Al2Fe3Si4 (space group Cmcm, No. 63) by DFT (PBEsol) -> spin moment at the Fe site 0.00 μB
spinel Cr2MnS4 (space group Fd-3m, No. 227) by DFT-LDA -> a-axis length 9.691 Å [experimental value: a = 10.06 Å (spinel)]
Rh2GdSi2 (space group I4/mmm, No. 139) by DFT (PBEsol) -> vL 5.84 km s⁻¹, S-wave velocity VS 3.36 km s⁻¹, Debye temperature θD 438 K
fluorite CdF2 (space group Fm-3m, No. 225) by DFT (PBEsol) -> optical permittivity ε_opt 2.91 [experimental value: electronic permittivity = 2.4 (fluorite, 80 K)]
WZnBa2O6 (space group Fm-3m, No. 225) by AM05 -> V/N 13 Å^3/atom [experimental value: volume = 13.37 Å³/atom (diffraction)]
rocksalt CaSe (space group Fm-3m, No. 225) by r2SCANh -> G (polycrystalline average) 36.5 GPa, polycrystalline elastic modulus E 88.9 GPa, polycrystalline Poisson's ratio ν 0.217, elastic stiffness constant C11 117 GPa, elastic stiffness constant C12 20.0 GPa, elastic stiffness constant C13 20.0 GPa
Bi4CsTe6 (space group C2/m, No. 12) by DFT (PBE) -> V/N 39 Å^3/atom [experimental value: volume = 36.49 Å³/atom (293 K, diffraction)]
AgTlTe2 (space group I-4m2, No. 119) by optB88-vdW -> a-axis length 3.566 Å, cell parameter along the c axis 18.953 Å [experimental value: a = 3.92, c = 15.22 Å (diffraction)]